rhombohedral BaPdCdGa in R3m, No. 160 (under uniaxial strain of +1% in the [0001] direction) was studied in PET-OMAD-S (machine-learned potential) (remark: without LO-TO splitting), where its top optical phonon equals 177 cm⁻¹.
Within SevenNet-0+D3(BJ) (machine-learned potential), cubic cesium cadmium chloride (+1.5% (001) biaxial strain) (remark: without LO-TO splitting) is found to have a top optical phonon of 221 cm⁻¹.
trigonal Hf₂SnS₂Se₄ in P3m1, No. 156 (+3% (0001) biaxial strain) was studied in rVV10 (remark: without LO-TO splitting), where its top optical phonon equals 288 cm⁻¹.
tetragonal aluminum arsenate in I4̄, No. 82 was studied in DFT (r2SCAN) (remark: without LO-TO splitting), where its top optical phonon equals 992 cm⁻¹.
orthorhombic Al₃As₂P in Imm2, No. 44 was studied in DFT (r2SCAN) (remark: without LO-TO splitting), where its top optical phonon equals 423 cm⁻¹.
InAlPSb in R3m (+2.4% uniaxial strain along [1-100]) was studied in DFT (r2SCAN) (remark: without LO-TO splitting), where its top optical phonon equals 424 cm⁻¹.
Within hybrid DFT (HSE06), cubic Ca₃AlN in Pm3̄m, No. 221 (in the Ca₃GaN lattice) (remark: without LO-TO splitting) is found to have a top optical phonon of 303 cm⁻¹.
Hf2S4Br3Cl in P1 was studied in SevenNet-0+D3(BJ) (machine-learned potential) (remark: without LO-TO splitting), where its top optical phonon equals 526 cm⁻¹.
Within DFT (r2SCAN), tetragonal CuAu₂Zn₃ in P4/mmm, No. 123 (remark: without LO-TO splitting) is found to have a top optical phonon of 187 cm⁻¹.
tetragonal VW₂TiSi₈ in P4/mmm, No. 123 was studied in DFT (PBEsol) (remark: without LO-TO splitting), where its top optical phonon equals 424 cm⁻¹.
orthorhombic LuHgOS in Cmme, No. 67 was studied in DFT (PBEsol) (remark: without LO-TO splitting), where its top optical phonon equals 522 cm⁻¹.
Within DFT (r2SCAN), tetragonal SrAl₂Se₄ in I422, No. 97 (remark: without LO-TO splitting) is found to have a top optical phonon of 428 cm⁻¹.
Within PET-OMAD-S (machine-learned potential), monoclinic NbV₂Mo₃ in C2/m, No. 12 (remark: without LO-TO splitting) is found to have a top optical phonon of 270 cm⁻¹.
monoclinic TlMgAlI₂Br₄ in C2, No. 5 was studied in PET-OMAD-S+D3(BJ) (machine-learned potential) (remark: without LO-TO splitting), where its top optical phonon equals 318 cm⁻¹.
Within PET-OMAD-S (machine-learned potential), tetragonal Pt₂CdGa in P4/mmm, No. 123 (remark: without LO-TO splitting) is found to have a top optical phonon of 213 cm⁻¹.
Within DFT (r2SCAN), stannite Cu₂HgSnSe₄ in I4̄2m, No. 121 (under uniaxial strain of +1.5% in the [110] direction) (remark: without LO-TO splitting) is found to have a top optical phonon of 227 cm⁻¹.
NbIrCo2 in P4/mmm (+1.6% biaxial strain in the (110) plane, other dimensions held) was studied in DFT (PBEsol) (remark: without LO-TO splitting), where its top optical phonon equals 223 cm⁻¹.
monoclinic ScAlN₂ in C2/m, No. 12 was studied in DFT (PBEsol) (remark: without LO-TO splitting), where its top optical phonon equals 711 cm⁻¹.
orthorhombic Hg₃ZnSeTe₃ in Pmm2, No. 25 (+1.6% (001) biaxial strain) was studied in Stillinger-Weber (force field) (remark: without LO-TO splitting), where its top optical phonon equals 256 cm⁻¹.
Within DFT (r2SCAN), Al2Te3 in Imm2 (remark: without LO-TO splitting) is found to have a top optical phonon of 354 cm⁻¹.
Within DFT (PBEsol), trigonal HgZn₃Se₂Te₂ in P3m1, No. 156 (remark: without LO-TO splitting) is found to have a top optical phonon of 214 cm⁻¹.
FeNi5 in Cmmm (on the lattice of PdNi5) was studied in DFT (PBEsol) (remark: without LO-TO splitting), where its top optical phonon equals 255 cm⁻¹.
Within DFT (r2SCAN), ZrGa2 in P6/mmm (remark: without LO-TO splitting) is found to have a top optical phonon of 302 cm⁻¹.
Within DFT (PBEsol), HfZrGe2O8 in Cm (at 10 GPa) (remark: without LO-TO splitting) is found to have a top optical phonon of 828 cm⁻¹.
cubic LaAgCu₄ in F4̄3m, No. 216 was studied in PET-OMat-S (machine-learned potential) (remark: without LO-TO splitting), where its top optical phonon equals 231 cm⁻¹.
Within DFT (PBEsol), hexagonal Zr₃Cd₃Cu₂ in P6̄2m, No. 189 (remark: without LO-TO splitting) is found to have a top optical phonon of 216 cm⁻¹.
monoclinic BaSr₂CaSe₄ in P2/m, No. 10 (under uniaxial strain of -3% in the [100] direction) was studied in DFT (PBEsol) (remark: without LO-TO splitting), where its top optical phonon equals 189 cm⁻¹.
tetragonal B₂CTe in I4̄2d, No. 122 was studied in DFT (PBEsol) (remark: without LO-TO splitting), where its top optical phonon equals 874 cm⁻¹.
BiTe in Fm-3m (on the lattice of InTe) was studied in DFT (r2SCAN) (remark: without LO-TO splitting), where its top optical phonon equals 132 cm⁻¹. Experiment gives BiTe (P-3m1) a highest zone-centre phonon of 128 cm⁻¹ (film, Raman at room temperature).
RuRhZnSn in F-43m was studied in SOGGA11 (remark: without LO-TO splitting), where its top optical phonon equals 193 cm⁻¹.
hexagonal MoNiSn in P6₃/mmc, No. 194 was studied in PET-OMat-S (machine-learned potential) (remark: without LO-TO splitting), where its top optical phonon equals 224 cm⁻¹.
In4PNSb2 in Amm2 was studied in hybrid DFT (HSE06) (remark: without LO-TO splitting), where its top optical phonon equals 427 cm⁻¹.